Calculated properties

CsCaH3 (No. 166), lutetium incorporated on the calcium sublattice, ε_biaxial = -1%, strain plane (111) in the ordered-cell basis, doping level 1/7
functional: LDA
unit-cell parameter a: 6.256 Å
lattice parameter c: 7.713 Å
mean dopant–neighbour distance over the 6 closest atoms: 2.106 Å
volumetric strain based on volume per atom: -0.871 %

ordered Ga0.25Al0.75 (No. 12), zinc incorporated on the gallium sublattice, sublattice concentration 1/9
functional: PBE
unit-cell parameter a: 9.541 Å
b-axis lattice constant: 2.868 Å
lattice parameter c: 5.018 Å
mean dopant–neighbour distance over the 12 closest atoms: 2.863 Å
volumetric strain based on volume per atom: -0.446 %

zinc-blende GaAs (F-43m)
functional: PBE
remark: doubtful
unit-cell parameter a: 5.745 Å
measured: a = 5.653 Å (zincblende, 300 K)

Y2Sc4InN7 (No. 107), tin incorporated on the scandium sublattice (site 2 of 4), doped with 12.5% tin
functional: PBEsol
unit-cell parameter a: 3.282 Å
lattice parameter c: 32.52 Å
mean dopant–neighbour distance over the 6 closest atoms: 2.350 Å
volumetric strain based on volume per atom: 1.091 %

SnSi3C2Ge2 (No. 6)
functional: PBE
unit-cell parameter a: 6.233 Å
b-axis lattice constant: 3.511 Å
lattice parameter c: 12.47 Å
mass density: 4.602 g/cm^3
average distance from each atom to its closest neighbor: 2.084 Å
angle β between the conventional lattice vectors a and c: 100.2 degrees

ordered AlSe0.5S0.5, two-dimensional (2D) nanosheet
functional: PBE
unit-cell parameter a: 3.678 Å
distance between the outermost atomic planes: 4.820 Å

C49 TiSi2 (Cmcm)
functional: LDA
unit-cell parameter a: 3.493 Å
b-axis lattice constant: 13.28 Å
lattice parameter c: 3.534 Å
mass density: 4.215 g/cm^3
average distance from each atom to its closest neighbor: 2.470 Å
shortest interatomic distance d_min: 2.376 Å
measured: density 3.85 g/cm³ (C49, X-ray); TiSi2 (Cmcm): a = 3.55, b = 13.49, c = 3.55 Å (film, X-ray diffraction, on the paper's own axes)

LiAc4HgGe2 (No. 166), aluminum incorporated on the mercury sublattice, sublattice concentration 1/4
functional: r2SCAN
remark: doubtful: the cells may differ in a second way, such as a distortion that only some of them made, so their differences needn't come from the stated change
unit-cell parameter a: 5.637 Å
lattice parameter c: 27.40 Å
mean dopant–neighbour distance over the 8 closest atoms: 3.265 Å
volumetric strain based on volume per atom: 1.252 %